Simulation summary

[rSCAN] SiC (P3m1), N_C defect (site 4 of 5), site fraction 1/20: computed widest gap in the density of states around EF = 1.688 eV, computed HOMO-LUMO energy gap ΔEHL = 0.000 eV [experiment: undoped SiC (4H, P63mc): band gap 3.23 eV (300 K)]
[HSE06] Cd2SeTe (P-4m2), neutral Se interstitial, under +2% of biaxial strain in the (001) plane, 32-atom cell: computed widest gap in the density of states around EF = 1.595 eV, computed HOMO-LUMO energy gap ΔEHL = 1.595 eV
[mBJ] GeSi3O8 (Cmmm), neutral Si vacancy (site 2 of 2), 24-atom cell: computed widest gap in the density of states around EF = 3.804 eV, computed HOMO-LUMO energy gap ΔEHL = 0.000 eV
[PBEsol] zinc tin phosphide ZnSnP₂ (P-4m2), Te_P defect, site fraction 1/16: computed widest gap in the density of states around EF = 0.274 eV, computed HOMO-LUMO energy gap ΔEHL = 0.000 eV [experiment: undoped ZnSnP2 (chalcopyrite, I-42d): band gap 1.6 eV]
[HSE06@PBE] magnesium gallium aluminum oxide Mg₂GaAl₃O₈ (C2/m): computed widest gap in the density of states around EF = 5.539 eV, computed HOMO-LUMO energy gap ΔEHL = 5.539 eV
[optB88-vdW] ordered Bi₂Se₁.₅Te₁.₅ (Cm): computed widest gap in the density of states around EF = 0.296 eV, computed HOMO-LUMO energy gap ΔEHL = 0.296 eV
[PBEsol] lithium fluoride LiF, V_F (q = 0) defect, 54 atoms/cell: computed widest gap in the density of states around EF = 5.857 eV, computed HOMO-LUMO energy gap ΔEHL = 1.557 eV [experiment: undoped LiF (Fm-3m): band gap 13.6 eV (direct)]
[HSE06+D4] ordered In₀.₅Al₀.₅N (Cm), Inᵢ (q = 0) defect, 36 atoms/cell: computed widest gap in the density of states around EF = 0.829 eV, computed HOMO-LUMO energy gap ΔEHL = 0.000 eV [experiment: In0.5Al0.5N (alloy, wurtzite, P63mc): optical gap 2.56 eV (film, sputtered on sapphire, degenerate n-type 10^20-10^21 cm-3, Burstein-Moss shifted)]
[HSE06@PBE] Ge3Si3N8 (P-6): computed widest gap in the density of states around EF = 4.796 eV, computed HOMO-LUMO energy gap ΔEHL = 4.796 eV
[PBE] GeSi5 (P3m1), neutral Si vacancy (site 4 of 10), 48-atom cell: computed widest gap in the density of states around EF = 0.352 eV, computed HOMO-LUMO energy gap ΔEHL = 0.352 eV
[PBEsol] molybdenum oxide MoO₃ (Pnna), V_O (q = 0) defect (next to 2 Mo), 32 atoms/cell: computed widest gap in the density of states around EF = 1.409 eV, computed HOMO-LUMO energy gap ΔEHL = 0.000 eV [experiment: undoped MoO3 (Pnma): optical gap 3.05 eV]
[HSE06@PBE] magnesium cadmium zinc oxide MgCd₂ZnO₄ (Pm), Zn_Cd (q = 0) defect (site 2 of 2), 32 atoms/cell: computed widest gap in the density of states around EF = 2.083 eV, computed HOMO-LUMO energy gap ΔEHL = 2.083 eV
[LDA] half-Heusler TiPtGe, Al_Ge defect, site fraction 1/8: computed widest gap in the density of states around EF = 0.792 eV, computed HOMO-LUMO energy gap ΔEHL = 0.000 eV
[PBE] corundum-type In₂O₃: computed widest gap in the density of states around EF = 1.305 eV, computed HOMO-LUMO energy gap ΔEHL = 1.305 eV [experiment: optical gap 3.7 eV (corundum (α))]
[HSE06@PBE] Zn₃SSeTe (P3m1), V_Te (q = 0) defect, 24 atoms/cell: computed widest gap in the density of states around EF = 1.549 eV, computed HOMO-LUMO energy gap ΔEHL = 1.549 eV
[r2SCAN] VFeSb (F-43m): computed widest gap in the density of states around EF = 0.600 eV, computed HOMO-LUMO energy gap ΔEHL = 0.600 eV
[HSE06] lead zirconium titanium oxide Pb₃ZrTi₂O₉ (Pmm2), V_O (q = 0) defect (site 5 of 6), 30 atoms/cell (remark: doubtful): computed widest gap in the density of states around EF = 1.734 eV
[PBE] indium aluminum phosphide InAl₂P₃ (I-4m2), Alᵢ (q = 0) defect, 30 atoms/cell: computed widest gap in the density of states around EF = 1.204 eV, computed HOMO-LUMO energy gap ΔEHL = 0.000 eV
[HSEsol] ordered GeS₀.₂₅Se₀.₇₅ (Pm), Al_Ge defect (site 4 of 4), 6.25% Al substitution: computed widest gap in the density of states around EF = 0.527 eV, computed HOMO-LUMO energy gap ΔEHL = 0.527 eV, net spin magnetization integrated over the cell = 1 μ_B, highest spin moment of any atom = 0.165 μ_B [experiment: GeS0.25Se0.75 (alloy, Pnma): band gap 1.27 eV (nanostructure, diffuse reflectance)]
[HSE06@PBE] BN (Fmm2): computed widest gap in the density of states around EF = 4.607 eV, computed HOMO-LUMO energy gap ΔEHL = 4.607 eV [experiment: BN (hexagonal, P63/mmc): band gap 5.97 eV (bulk)]
[MS2] Ge5Si3 (Pmm2), neutral Si interstitial, 32-atom cell: computed widest gap in the density of states around EF = 0.693 eV, computed HOMO-LUMO energy gap ΔEHL = 0.000 eV
[HSE06] InHF2 (P4/mmm): computed widest gap in the density of states around EF = 2.398 eV, computed HOMO-LUMO energy gap ΔEHL = 2.398 eV
[PBEsol] cesium manganese iodide CsMnI₃ (P6₃/mmc), Sr_Cs defect, site fraction 1/6: computed widest gap in the density of states around EF = 1.609 eV, computed HOMO-LUMO energy gap ΔEHL = 0.000 eV
[LAK] strontium zirconium niobium oxide SrZrNb₂O₈ (C2): computed widest gap in the density of states around EF = 3.634 eV, computed HOMO-LUMO energy gap ΔEHL = 3.634 eV
[HSE06] SnGeSSe3, sheet: computed widest gap in the density of states around EF = 0.961 eV, computed HOMO-LUMO energy gap ΔEHL = 0.961 eV
[PBE] c-BAs: computed widest gap in the density of states around EF = 1.211 eV, computed HOMO-LUMO energy gap ΔEHL = 1.211 eV [experiment: band gap 1.82 eV (cubic (zinc blende), single crystal, 300 K, UV-visible absorption)]
[r²SCAN+rVV10] niobium vanadium oxide NbVO₅ (Cm), Sn_Nb defect, site fraction 1/4 (remark: doubtful): computed widest gap in the density of states around EF = 1.967 eV
[B3LYP] gallium aluminum arsenide GaAl₅As₆ (P3m1), In_Ga defect, site fraction 1/4: computed widest gap in the density of states around EF = 2.378 eV, computed HOMO-LUMO energy gap ΔEHL = 2.378 eV
[rev-vdW-DF2] SnSb₂Te₄ (R-3m), P_Te defect (3-fold site), 6.25% P substitution: computed widest gap in the density of states around EF = 0.269 eV, computed HOMO-LUMO energy gap ΔEHL = 0.000 eV
[r²SCAN+rVV10] WMoSe₃Te (P3m1): computed widest gap in the density of states around EF = 0.784 eV, computed HOMO-LUMO energy gap ΔEHL = 0.784 eV
[PBE] Ga3AlP3As (Amm2), In substituting for Al, 1 in 4: computed widest gap in the density of states around EF = 1.023 eV, computed HOMO-LUMO energy gap ΔEHL = 1.023 eV
[r2SCAN] scandium indium aluminum nitride ScIn₂AlN₄ (C2/m), V_Sc (q = 0) defect, 32 atoms/cell: computed widest gap in the density of states around EF = 1.885 eV, computed HOMO-LUMO energy gap ΔEHL = 0.000 eV